DFT results

We ran r2SCAN on MgAgAuGeS4 (space group I-4) (remark: doubtful) and found that its direction-averaged optical dielectric constant is 6.632 and its isotropically averaged refractive index n(λ → ∞) is 2.575.
When triclinic Bi3SbNb4O16 (space group P1) is calculated with PBEsol (remark: doubtful: the cell isn't fully relaxed), the ΔE_f is -2.2 eV per atom.
We ran LDA on rhombohedral Nb2W3 (space group R-3m) and found that its theoretical bandgap energy is 0.0 eV.
We ran r2SCAN+D3(BJ)-ATM on monoclinic Cs2KTlF4 (space group Cm) and found that its hole effective mass m_h* harmonically averaged over directions is 1.101 m_0, its highest zone-center phonon frequency of the computed cell is 222.8 cm^-1 and its ΔE_mix vs. R3m Cs3TlF4 and R3m K3TlF4 is 32.62 meV/atom.
When tetragonal CrPt2Pd (space group P4/mmm) is calculated with HSE06, the atomic volume is 15 Å^3/atom.
When monoclinic BaCO3 (space group P21/m) (at 4 GPa) is calculated with r2SCAN, the atomic volume is 14 Å^3/atom. Experiment gives BaCO3 (Pnma) at ambient pressure a volume of 15.19 Å³/atom (diffraction).
We ran PBEsol on monoclinic Sn3S2BrCl (space group Cm) (remark: doubtful) and found that its lattice parameter c is 7.790 Å and its conventional unit-cell parameter β is 101.0 deg.
We ran PBEsol on hexagonal Mo4ZnGeC2 (space group P-6m2) and found that its near-Fermi-level density of states (DOS, window half-width ≈ 0.2 eV) is 0.481 states/eV per atom, its shear modulus (VRH average) is 109.3 GPa, its Hill-averaged Young's modulus is 279.9 GPa, its c11 is 346.6 GPa, its c12 is 114.5 GPa and its c13 is 170.9 GPa.
We ran HISS on orthorhombic ordered Sr0.5Ca0.5RhSn (space group Imma) and found that its near-Fermi-level density of states (DOS, window half-width ≈ 0.4 eV) is 0.447 states/eV per atom and its ΔE_mix vs. P4/nmm SrRhSn and P4/nmm CaRhSn is 4.967 meV/atom.
We ran optB88-vdW on Na4SrP2 (space group R-3m) and found that its ΔE_f is -0.6 eV per atom.
When Ba2Ag (space group I4/mcm) (on the lattice of Ca2Ag) is calculated with PBEsol (remark: without LO-TO splitting), the ω_max(Γ) is 134 cm^-1.
When trigonal KCaBiI6 (space group P312) is calculated with LDA, the atomic volume is 42 Å^3/atom.
When monoclinic GaAlInB2N5 (space group Cm) is calculated with QSGW, the theoretical bandgap energy is 3.9 eV.
When AgPN2 (space group I-42d) (at 12 GPa) is calculated with LDA, the theoretical E_g (direct) is 3.037 eV.
When LaYGaSn (space group Amm2) is calculated with PBEsol, the wavenumber of the lowest-lying optical phonon at the Brillouin zone centre (negative if imaginary) is 75.86 cm^-1, the λ is 0.386 and the electron mean free path at room temperature is 3.357 nm.
We ran r2SCAN on NbAgCo3Ni (space group R3m) (-0.75% biaxial strain in the (0001) plane) (remark: without LO-TO splitting) and found that its ω_max(Γ) is 387 cm^-1.
When monoclinic GeSi2C3 (space group Cm) (+2% (001) biaxial strain) is calculated with HSE06, the theoretical E_g (direct) is 2.459 eV.
We ran HSE06 on AlRhF6 (space group R-3) and found that its theoretical bandgap energy is 4.1 eV.
We ran r2SCAN on monoclinic In2Ge2ScGaS6 (space group C2) and found that its hole effective mass m_h* harmonically averaged over directions is 0.476 m_0.
We ran HSE12s on trigonal PtPd2 (space group P-3m1) (+1% (0001) biaxial strain) and found that its near-Fermi-level density of states (DOS, window half-width ≈ 0.2 eV) is 1.217 states/eV per atom, its mean Fermi velocity ⟨v_F⟩ is 3.940 10⁵ m/s, its ΔE vs. the undeformed cell is 1.776 meV/atom and its average in-plane stress (σ_xx + σ_yy)/2 (tensile > 0) is 2.375 GPa.
When NiAs-type MgTe is calculated with PBEsol+D3(BJ), the atomic volume is 25 Å^3/atom. Experiment gives MgTe (P63mc) a volume of 32.42 Å³/atom (diffraction).
We ran LDA on monoclinic BiAlO3 (space group Cm) and found that its atomic volume is 11 Å^3/atom.
When tetragonal NiCu4 (space group I4/m) (+2.4% (001) biaxial strain) is calculated with EAM (force field) (remark: without LO-TO splitting), the ω_max(Γ) is 232 cm^-1.
We ran r2SCAN+D3(BJ)-ATM on monoclinic CuCd2InSe4 (space group Cm) and found that its atomic volume is 26 Å^3/atom.
When rhombohedral Ti4C3 (space group R3m) is calculated with LDA, the near-Fermi-level density of states (DOS, window half-width ≈ 0.2 eV) is 0.516 states/eV per atom.
When monoclinic MgBe2SeS2 (space group Cc) (+1.2% [001] uniaxial strain) is calculated with PBEsol (remark: without LO-TO splitting), the ω_max(Γ) is 558 cm^-1.
When SnGe5P6 (space group Cm) (at 3 GPa) is calculated with r2SCAN+D3(BJ), the maximum distance from Sn to its first-shell neighbors is 2.587 Å and the volumetric strain is -6.526 %.
We ran MS2 on rock-salt InTe (-3% [111] uniaxial strain) and found that its atomic volume is 29 Å^3/atom. As measured, unstrained InTe (Fm-3m) has a volume of 29.22 Å³/atom (diffraction).
We ran HSE06 on Na2InGaS4 (space group I-4) and found that its theoretical E_g (direct) is 3.398 eV and its hole effective mass m_h* harmonically averaged over directions is 0.710 m_0.
We ran PBEsol on tetragonal LiCa2PSe (space group P4/mmm) (-4.5% (001) biaxial strain) and found that its wavenumber of the lowest-lying optical phonon at the Brillouin zone centre (negative if imaginary) is -84.84 cm^-1.
When cubic Sc3SiC (space group Pm-3m) is calculated with AM05, the near-Fermi-level density of states (DOS, window half-width ≈ 0.2 eV) is 0.451 states/eV per atom.
When hexagonal MoNi2 (space group P6/mmm) is calculated with RPA@r2SCAN, the ΔE_f is 0.0 eV per atom.